Calculated properties

| crystal | symmetry | system | method | volume [Å³ per atom] | experimental value |
|---|---|---|---|---|---|
| Pb<sub>2</sub>TiTaO<sub>6</sub> | P4/mmm | - | MACE-MPA-0 (machine-learned potential) | 13.3 | - |
| Mg5HgO6 | Cmmm | at 5 GPa | SevenNet-0 (machine-learned potential) | 10.5 | - |
| rocksalt neodymium monoselenide | - | - | DFT-r2SCAN | 27.2 | volume 25.40 Å³/atom (diffraction) |
| silicon dioxide | Cc | +2% uniaxial deformation along [010] | DFT-PBE | 16.1 | unstrained SiO2 (Cc): volume 14.74 Å³/atom (diffraction) |
| ZnSe | R3m | - | Stillinger-Weber (force field) | 22.8 | ZnSe (F-43m): volume 22.76 Å³/atom (diffraction) |
| Ti<sub>2</sub>Mo<sub>2</sub>SeTe<sub>7</sub> | P3m1 | - | rev-vdW-DF2 | 25.7 | - |
| La<sub>2</sub>YLuO<sub>6</sub> | Pm | - | DFT-PBE | 15.0 | - |
| scandium aluminate | R3 | (0001) in-plane biaxial strain of -1.5% | PET-MAD-S 1.6+D3(BJ) (machine-learned potential) | 9.8 | unstrained ScAlO3 (Pnma): volume 9.30 Å³/atom (diffraction) |
| InGa<sub>2</sub>AlSb<sub>4</sub> | R3m | - | PET-MAD-S 1.6 (machine-learned potential) | 30.6 | - |
| WC-type niobium mononitride | - | (0001) in-plane biaxial strain of -0.8% | DFT-r2SCAN | 10.7 | unstrained NbN (P-6m2): volume 10.44 Å³/atom (diffraction) |
| PbSn | R-3m | - | DFT-r2SCAN | 29.4 | - |
| ZrSn<sub>4</sub>S<sub>8</sub>Se<sub>2</sub> | P3m1 | - | PET-OMat-S+D3(BJ) (machine-learned potential) | 23.1 | - |